First-principles data

LaIr2 (Fd-3m, cubic); rev-vdW-DF2; lattice constant a: 7.695 Å; vs experiment: a = 7.686 Å (C15 Cu2Mg type)
MnP-type platinum monogermanide; r²SCAN; lattice constant a: 5.775 Å; lattice constant b: 3.723 Å; lattice constant c: 6.142 Å; vs experiment: a = 5.719, b = 3.697, c = 6.084 Å (diffraction, on the paper's own axes)
RhSn2 (I4/mcm, tetragonal); GGA-PBEsol; lattice constant a: 6.402 Å; lattice constant c: 5.670 Å; vs experiment: a = 6.411, c = 5.654 Å (CuAl2 type)
α-cadmium sulphate; vdW-DF-cx; lattice constant a: 6.565 Å; lattice constant b: 4.707 Å; lattice constant c: 4.740 Å; vs experiment: a = 6.558, b = 4.698, c = 4.719 Å (diffraction, on the paper's own axes)
uranium trisilicide (Pm-3m, cubic); GGA-PBE; lattice constant a: 4.023 Å; vs experiment: a = 4.036 Å (diffraction)
Cs2ZnGe3Te8 (P212121, orthorhombic); r2SCAN+rVV10; lattice constant a: 8.167 Å; lattice constant b: 13.139 Å; lattice constant c: 18.851 Å; vs experiment: a = 8.134, b = 13.114, c = 18.826 Å (293 K, diffraction, on the paper's own axes)
KF (Fm-3m); PBE+D3; lattice constant a: 5.346 Å; vs experiment: a = 5.347 Å (298 K)
Heusler Pd2ZrIn; DFT-LDA; lattice constant a: 6.475 Å; vs experiment: a = 6.553 Å (polycrystal, powder X-ray diffraction)
Ca3WO6 (P21/c); revPBE; lattice constant a: 5.616 Å; lattice constant b: 5.894 Å; lattice constant c: 9.889 Å; cell angle β: 124.49 degrees; vs experiment: a = 5.54, b = 5.79 Å (powder XRD, on the paper's own axes)
Ag2VI3O11 (Pbca, orthorhombic); r2SCANh; lattice constant a: 7.094 Å; lattice constant b: 35.043 Å; lattice constant c: 7.850 Å
Nd10OSe14 (I41/acd, tetragonal); GGA-PBEsol; lattice constant a: 15.512 Å; lattice constant c: 20.495 Å; vs experiment: a = 15.598, c = 20.629 Å (293 K, diffraction)
IrAs3 (Im-3); r2SCAN+rVV10; lattice constant a: 8.490 Å; vs experiment: a = 8.467 Å (skutterudite, 298 K)